| compound | symmetry | case | experiment | functional | calculated energy gap [eV] |
|---|---|---|---|---|---|
| (11-20) trigonal WMo2 surface | P-3m1 | 9.0 Å thick film | - | PBE | 0.0 |
| (001) monoclinic TiMo surface | P2_1/m | 5.1 Å thick film | - | PBE | 0.0 |
| monoclinic LaYTa2O8 | C2 | - | - | vdW-DF-cx | 4.0 |
| YGaAlN3 | Cm | - | - | PBE | 1.7 |
| double perovskite Cs2AgInF6 | Fm-3m | (110) surface, 6.4 Å film | - | GLLB-SC | 5.8 |
| tetragonal LiSbO2 | P4mm | two-dimensional (2D) nanosheet, 3 monolayers | - | PBE0@PBE | 3.1 |
| trigonal Ca2PbF6 | P-3m1 | - | - | RPBE | 5.0 |
| orthorhombic HfZr3CN3 | Amm2 | - | - | PBEsol | 0.0 |
| (100) t-HfO2 surface | - | 3.6 Å thick film | bulk HfO2 (phase not stated): band gap 5.6 eV | HSE06@PBE | 5.6 |
| rhombohedral GeBi2Te4 | R3m | - | GeBi2Te4 (R-3m): band gap 0.2 eV (0 K) | LDA | 0.3 |
| rhombohedral FeBiSbTe4 | R3m | two-dimensional (2D) nanosheet, 1 monolayer | - | rev-vdW-DF2 | 0.0 |
| NbGa3 | I4/mmm | (100) surface, 5.7 Å film | - | WC | 0.0 |
| orthorhombic Sn2AsBr | Pmn2_1 | two-dimensional (2D) nanosheet, 1 monolayer | - | HSE06@PBE | 0.9 |
| (001) FeSi-type RuGe surface | - | 7.2 Å thick film | bulk RuGe (B20 cubic, P213): band gap 0.15 eV (ceramic, electrical resistivity) | WC | 0.0 |
| (110) rock salt BaS surface | Fm-3m | 8.9 Å thick film | bulk BaS (rock salt, Fm-3m): band gap 3.8 eV | PBE0@PBE | 3.8 |
| M'-YTaO4 | - | - | band gap 5.1 eV (powder, absorption edge and luminescence excitation) | HSE06@PBE | 5.9 |